First-principles data

- BN (P-6m2): r2SCAN+rVV10 volume 8.7 Å³/atom [experiment: BN (F-43m): volume 5.91 Å³/atom (diffraction)]
- Sc2AsTe (P6_3/mmc): PET-OMat-S (machine-learned potential) volume 23.0 Å³/atom
- Li3H3N2 (Pm): DFT-PBEsol volume 8.0 Å³/atom
- B2 VRu (Pm-3m): PET-OMAD-S (machine-learned potential) volume 13.1 Å³/atom [experiment: volume 13.50 Å³/atom (diffraction)]
- KBrI2 (P63/mmc): PET-MAD-S 1.6 (machine-learned potential) volume 57.2 Å³/atom
- TiMo3 (P4/mmm): DFT-r2SCAN volume 15.6 Å³/atom
- MgNb2Rh3 (P4/mmm): PET-OMat-S (machine-learned potential) volume 15.8 Å³/atom
- RaPtBr6 (R-3m): PET-MAD-S 1.6 (machine-learned potential) volume 32.5 Å³/atom
- CH5NO2 (Pc), at 2 GPa: HSE06+D3(BJ) volume 7.9 Å³/atom
- SrPdAuSi2 (I-4m2): DFT-PBEsol volume 18.7 Å³/atom
- Si (Ia-3), at 8 GPa: rSCAN volume 17.0 Å³/atom [experiment: Si (Ia-3) at ambient pressure: volume 18.26 Å³/atom (diffraction)]
- HfNbN2 (Pmmn): DFT-PBEsol volume 11.0 Å³/atom
- In2Al2PAs3 (R3m): DFT-PBEsol volume 24.7 Å³/atom
- Rb2CN2 (C2/m): DFT-r2SCAN volume 20.6 Å³/atom
- L12 TaRh3: PET-OMat-S (machine-learned potential) volume 14.7 Å³/atom [experiment: volume 14.38 Å³/atom (diffraction)]
- NbAlW10 (P-1): DFT-HSE06 volume 15.9 Å³/atom
- AlPSiS (P3m1): r2SCAN+rVV10 volume 21.3 Å³/atom
- TiAgAl5 (P4/mmm): DFT-PBEsol volume 16.8 Å³/atom
- InAl3As2Sb2 (R3m), biaxially strained by -3% in the (0001) plane: PET-OMAD-S (machine-learned potential) volume 26.2 Å³/atom
- PdCd2Ga (Fmmm): HISS volume 18.0 Å³/atom
- Ge2STe (I-42d): r2SCAN+SOC volume 25.9 Å³/atom
- Ta3Nb4 (I4/mmm), biaxially strained by -1.5% in the (110) plane: r2SCAN+D3(BJ) volume 17.5 Å³/atom
- Hf2ZnN (P63/mmc): SCAN+rVV10 volume 15.1 Å³/atom
- Mg2BN2Br (C2/c), at 8 GPa: DFT-PBEsol volume 13.5 Å³/atom